We ran HSE06+SOC on a Ga<sub>0.8125</sub>In<sub>0.1875</sub>Sb/Al<sub>0.8125</sub>In<sub>0.1875</sub>Sb heterostructure, (001) orientation, at the in-plane lattice constant of In<sub>0.25</sub>Al<sub>0.75</sub>Sb and found that its electron barrier from the first layer into the second is 0.798 eV, its hole barrier from the first layer into the second is 0.414 eV, its computed first layer's gap is 0.232 eV and its computed second layer's gap is 1.44 eV. We ran r²SCAN+rVV10 on Mo(110) on Ta-ended TaN(0001) (tungsten carbide structure) and found that its work of separation is 6.42 J/m², its work of adhesion (at most twice the metal's surface energy) is 6.42 J/m², its contact angle is 25.1 degrees and its spacing is 2.38 Å. When the δ-NbN (100)/TiSi<sub>2</sub> (111) [Fddd] interface is calculated with r²SCAN+rVV10, the work of separation is 1.69 J/m², the shortest distance across is 1.83 Å and the contact potential is -1.58 eV. Measurements on CrNi8 (alloy, Fm-3m) find a saturation moment per atom of 0.0415 μB (5 K, SQUID magnetometry). When CrNi<sub>8</sub> (space group I4/mmm) is calculated with r²SCAN+rVV10, the largest atomic moment is 2.32 μB, the magnetisation is 0.87 T, the size of the spin polarisation at Fermi level is 6 % and the lead of parallel spins over the best other order is 27 meV per magnetic atom. We ran r²SCAN+rVV10 with HSE06 band edges on P42/ncm AuBr(001) on F-43m AlP(110) and found that its valence offset (film less substrate) is 0.431 eV and its conduction offset (film less substrate) is 0.669 eV. When the Na (111)/Ag<sub>3</sub>Sn (100) interface is calculated with r²SCAN+rVV10, the work of separation is 1.02 J/m², the shortest distance across is 2.93 Å and the contact potential is -1.87 eV. We ran a dielectric-dependent hybrid+SOC on an YIn0.75Sc0.25O3/BaTiO3 heterostructure, (001) orientation, at the in-plane lattice constant of YIn0.75Sc0.25O3 and found that its hole barrier from the first layer into the second is -0.323 eV, its computed first layer's gap is 5.45 eV and its computed second layer's gap is 3.19 eV. We ran DFT-r2SCAN on Au<sub>3</sub>Li<sub>3</sub>Sn<sub>2</sub> (space group R3m) and found that its bulk modulus is 62 GPa. We ran r²SCAN+rVV10 on the LiGa (110)/c-BN (110) interface and found that its shortest distance across is 1.98 Å and its interface dipole is -0.957 eV. When a LaScO<sub>3</sub> (001)/CaS (100) stack is calculated with r²SCAN+rVV10 with HSE06 band edges, the valence offset (film less substrate) is -1.26 eV and the conduction offset (film less substrate) is 1.18 eV. We ran DFT-HSE06 on O<sub>6</sub>RbSe<sub>2</sub>Y (space group Pnma) and found that its computed least direct gap is 5.65 eV and its computed band gap with spin-orbit coupling is 5.62 eV. We ran r²SCAN+rVV10 with HSE06 band edges on a Lu<sub>2</sub>SiO<sub>5</sub> (11-1)/SrSi<sub>6</sub>N<sub>8</sub> (010) stack and found that its valence offset (film less substrate) is -1.84 eV and its conduction offset (film less substrate) is 0.237 eV.